Relaxed structures from a DFT study of Br on O's site in GeO2 (P3121)

They can include metastable forms and reference structures, such as a clean host or a free molecule. Learned potentials proposed many of the starting structures, and made any amorphous part.

A periodic cell (24 Ge and 48 O atoms), relaxed in HSE06 with forces of up to 0.21 eV/Å left:
72
Lattice="-4.9875 -8.6387 0 -9.9751 0 0 0 0 -11.3487" pbc="T T T"
Ge -6.117 -1.946 -11.345
O -9.228 -4.722 -10.825
O -4.236 -4.722 -10.818
O -6.721 -0.406 -10.815
O -1.753 -0.405 -10.831
O -13.741 -7.332 -9.985
O -8.757 -7.327 -9.981
O -11.249 -3.008 -9.982
O -6.267 -3.017 -9.984
Ge -12.713 -8.631 -9.455
Ge -7.734 -8.631 -9.463
Ge -10.225 -4.309 -9.458
Ge -5.243 -4.316 -9.457
O -6.26 -5.629 -8.953
O -11.247 -5.614 -8.941
O -8.749 -1.296 -8.939
O -3.777 -1.295 -8.94
O -11.739 -8.211 -8.076
O -6.752 -8.22 -8.082
O -9.244 -3.893 -8.081
O -4.277 -3.893 -8.071
Ge -11.117 -6.674 -7.564
Ge -6.133 -6.681 -7.569
Ge -8.624 -2.356 -7.563
Ge -3.645 -2.361 -7.564
O -4.49 -6.901 -7.055
O -2.001 -2.601 -7.05
O -9.479 -6.912 -7.042
O -6.989 -2.599 -7.032
O -11.973 -6.023 -6.193
O -6.984 -6.016 -6.203
O -9.486 -1.7 -6.199
O -4.492 -1.695 -6.196
Ge -8.622 -6.25 -5.677
Ge -3.639 -6.255 -5.679
Ge -6.13 -1.936 -5.671
Ge -1.151 -1.935 -5.682
O -9.246 -4.712 -5.167
O -4.246 -4.715 -5.155
O -6.748 -0.398 -5.158
O -1.776 -0.397 -5.174
O -13.758 -7.325 -4.313
O -8.748 -7.303 -4.295
O -11.252 -2.989 -4.299
O -6.253 -2.993 -4.293
Ge -12.724 -8.616 -3.787
Ge -7.734 -8.618 -3.788
Ge -10.224 -4.292 -3.787
Ge -5.232 -4.3 -3.781
O -11.246 -5.593 -3.264
O -6.256 -5.602 -3.264
O -8.751 -1.282 -3.261
O -3.771 -1.278 -3.259
O -11.731 -8.194 -2.421
O -6.726 -8.21 -2.426
O -9.222 -3.885 -2.422
O -4.237 -3.888 -2.412
Ge -11.109 -6.661 -1.896
Ge -6.119 -6.672 -1.896
Ge -8.611 -2.35 -1.893
Ge -3.624 -2.35 -1.893
O -9.47 -6.902 -1.375
O -4.48 -6.903 -1.375
O -6.972 -2.58 -1.373
O -1.983 -2.584 -1.381
O -11.962 -6.016 -0.522
O -6.976 -6.03 -0.522
O -9.467 -1.709 -0.517
O -4.478 -1.713 -0.513
Ge -8.616 -6.26 -0.001
Ge -3.624 -6.258 -0.001
Ge -1.134 -1.941 -0.004

A periodic cell (1 Br, 24 Ge and 47 O atoms, charge +2, atomic moments summing to 0.8 μB), relaxed in r2SCAN with forces of up to 0.33 eV/Å left:
72
Lattice="-4.9875 -8.6387 0 -9.9751 0 0 0 0 -11.3487" pbc="T T T"
Ge -8.605 -6.32 -11.345
O -4.14 -4.597 -10.981
O -6.725 -0.208 -10.956
O -9.184 -4.751 -10.804
O -1.673 -0.376 -10.85
O -6.17 -2.756 -10.061
O -11.28 -3.007 -9.995
O -8.7 -7.37 -9.898
O -13.758 -7.225 -9.938
Ge -5.091 -4.051 -9.631
Ge -12.742 -8.61 -9.532
Ge -10.267 -4.337 -9.464
Ge -2.732 -0.146 -9.473
O -3.781 -1.493 -9.053
O -8.775 -1.335 -9.084
O -11.32 -5.664 -9.009
Br -6.722 -5.606 -8.843
O -11.763 -8.301 -8.093
O -4.267 -3.973 -8.078
O -6.787 -8.625 -7.973
O -9.315 -3.907 -8.035
Ge -11.189 -6.717 -7.6
Ge -8.614 -2.341 -7.648
Ge -3.647 -2.404 -7.533
O -9.516 -6.914 -7.076
O -6.967 -2.613 -7.096
O -2.014 -2.752 -6.984
O -4.546 -7.228 -6.813
Ge -6.209 -7.7 -6.619
O -9.49 -1.587 -6.288
O -12.022 -5.976 -6.235
O -4.483 -1.607 -6.215
O -7.037 -6.223 -6.102
Ge -8.767 -6.213 -5.659
Ge -11.066 -2.042 -5.688
Ge -6.158 -1.864 -5.71
Ge -3.652 -6.26 -5.602
O -1.663 -0.289 -5.266
O -4.356 -4.69 -5.245
O -9.266 -4.608 -5.178
O -6.803 -0.298 -5.234
O -8.884 -7.317 -4.271
O -6.307 -2.91 -4.296
O -11.22 -2.898 -4.182
O -13.742 -7.221 -4.126
Ge -12.726 -8.617 -3.766
Ge -7.751 -8.539 -3.751
Ge -5.277 -4.245 -3.799
Ge -10.213 -4.28 -3.707
O -3.618 -1.378 -3.447
O -11.233 -5.648 -3.31
O -8.787 -1.32 -3.324
O -6.32 -5.56 -3.238
O -11.649 -8.299 -2.401
O -6.651 -8.203 -2.44
O -4.201 -3.903 -2.442
O -9.17 -3.954 -2.337
Ge -3.523 -2.357 -1.964
Ge -11.056 -6.718 -1.913
Ge -6.04 -6.638 -1.87
Ge -8.548 -2.359 -1.914
O -6.856 -2.556 -1.48
O -9.375 -6.991 -1.423
O -4.376 -6.899 -1.396
O -1.866 -2.606 -1.443
O -4.358 -1.526 -0.642
O -11.833 -5.985 -0.509
O -9.346 -1.688 -0.492
O -6.901 -6.065 -0.419
Ge -6.039 -1.731 -0.159
Ge -13.5 -6.216 -0.012
Ge -11.02 -1.942 -0.029

A periodic cell (1 Br, 24 Ge and 47 O atoms, charge +1), relaxed in r2SCAN with forces of up to 0.21 eV/Å left:
72
Lattice="-4.9875 -8.6387 0 -9.9751 0 0 0 0 -11.3487" pbc="T T T"
Ge -8.589 -6.302 -11.335
Ge -11.011 -1.921 -11.346
O -4.187 -4.634 -10.928
O -6.707 -0.263 -10.947
O -9.211 -4.732 -10.833
O -1.653 -0.348 -10.835
O -8.82 -7.429 -9.978
O -11.258 -2.986 -9.964
O -6.123 -2.788 -9.985
O -13.744 -7.262 -9.93
Ge -12.71 -8.63 -9.526
Ge -10.243 -4.329 -9.459
Ge -5.15 -4.178 -9.53
Ge -2.75 -0.085 -9.483
O -3.761 -1.46 -9.065
O -11.298 -5.656 -8.999
O -8.747 -1.344 -9.049
Br -6.716 -5.621 -8.812
O -11.724 -8.303 -8.092
O -4.167 -3.986 -8.081
O -6.818 -8.598 -7.961
O -9.305 -3.909 -8.018
Ge -11.145 -6.72 -7.606
Ge -8.578 -2.36 -7.62
Ge -3.594 -2.405 -7.581
O -9.47 -6.898 -7.072
O -6.928 -2.619 -7.077
O -1.963 -2.742 -6.999
O -4.533 -7.248 -6.797
Ge -6.225 -7.627 -6.65
O -11.986 -6.018 -6.223
O -9.439 -1.616 -6.247
O -4.428 -1.624 -6.235
O -7.03 -6.274 -5.885
Ge -11.047 -2.018 -5.691
Ge -6.093 -1.879 -5.708
Ge -13.599 -6.283 -5.601
Ge -8.777 -6.251 -5.596
O -1.658 -0.289 -5.295
O -4.3 -4.705 -5.227
O -6.757 -0.32 -5.224
O -9.277 -4.64 -5.139
O -8.972 -7.409 -4.261
O -6.239 -2.91 -4.28
O -11.212 -2.885 -4.186
O -13.704 -7.243 -4.123
Ge -12.683 -8.633 -3.759
Ge -7.752 -8.575 -3.794
Ge -5.232 -4.264 -3.787
Ge -10.226 -4.267 -3.682
O -3.601 -1.419 -3.443
O -11.258 -5.621 -3.271
O -8.733 -1.337 -3.299
O -6.291 -5.56 -3.242
O -6.648 -8.223 -2.489
O -11.623 -8.3 -2.391
O -4.16 -3.933 -2.422
O -9.17 -3.94 -2.322
Ge -11.058 -6.713 -1.886
Ge -6.057 -6.661 -1.886
Ge -8.521 -2.364 -1.875
Ge -3.502 -2.375 -1.949
O -9.375 -6.943 -1.429
O -4.397 -6.939 -1.39
O -6.84 -2.6 -1.423
O -1.844 -2.602 -1.415
O -4.346 -1.545 -0.637
O -6.912 -6.066 -0.471
O -11.87 -6.004 -0.492
O -9.337 -1.672 -0.472
Ge -6.002 -1.799 -0.091
Ge -13.542 -6.232 -0.001

A periodic cell (24 Ge and 48 O atoms), relaxed in DD-RSH-CAM with forces of up to 0.17 eV/Å left:
72
Lattice="-4.9875 -8.6387 0 -9.9751 0 0 0 0 -11.3487" pbc="T T T"
O -9.226 -4.79 -10.79
O -4.237 -4.784 -10.782
O -6.722 -0.465 -10.787
O -1.745 -0.469 -10.797
O -13.704 -7.374 -10.028
O -8.716 -7.374 -10.021
O -11.205 -3.053 -10.024
O -6.236 -3.059 -10.023
Ge -10.21 -4.328 -9.46
Ge -5.233 -4.327 -9.459
Ge -7.713 -0.005 -9.462
Ge -2.733 -0.013 -9.463
O -11.214 -5.603 -8.912
O -6.226 -5.618 -8.926
O -8.713 -1.286 -8.918
O -3.729 -1.292 -8.918
O -11.749 -8.174 -8.112
O -6.757 -8.182 -8.118
O -9.253 -3.857 -8.113
O -4.288 -3.855 -8.105
Ge -11.14 -6.67 -7.567
Ge -6.151 -6.675 -7.572
Ge -8.644 -2.35 -7.571
Ge -3.664 -2.354 -7.569
O -9.535 -6.899 -7.01
O -4.543 -6.89 -7.022
O -7.047 -2.582 -7
O -2.061 -2.6 -7.011
O -12.029 -6.052 -6.232
O -7.037 -6.046 -6.241
O -9.545 -1.725 -6.247
O -4.551 -1.718 -6.238
Ge -8.641 -6.276 -5.683
Ge -3.66 -6.279 -5.682
Ge -6.152 -1.954 -5.676
Ge -1.17 -1.963 -5.686
O -9.252 -4.769 -5.141
O -4.258 -4.77 -5.131
O -1.788 -0.454 -5.149
O -6.759 -0.448 -5.131
O -13.72 -7.35 -4.343
O -8.712 -7.335 -4.33
O -11.208 -3.019 -4.33
O -6.216 -3.017 -4.328
Ge -12.711 -8.619 -3.789
Ge -7.718 -8.621 -3.791
Ge -10.207 -4.301 -3.79
Ge -5.218 -4.3 -3.787
O -11.205 -5.575 -3.232
O -6.221 -5.571 -3.226
O -8.715 -1.261 -3.231
O -3.733 -1.25 -3.221
O -11.733 -8.152 -2.457
O -6.718 -8.163 -2.469
O -9.218 -3.846 -2.46
O -4.231 -3.842 -2.456
Ge -11.119 -6.654 -1.899
Ge -6.127 -6.659 -1.899
Ge -8.618 -2.342 -1.901
Ge -3.632 -2.339 -1.895
O -7.011 -2.561 -1.352
O -2.022 -2.567 -1.355
O -9.513 -6.888 -1.347
O -4.52 -6.878 -1.349
O -12.004 -6.05 -0.556
O -7.018 -6.067 -0.556
O -9.506 -1.747 -0.555
O -4.519 -1.753 -0.544
Ge -8.623 -6.294 -0.003
Ge -3.634 -6.283 -0.003
Ge -6.127 -1.969 -0.004
Ge -1.139 -1.971 -0.007
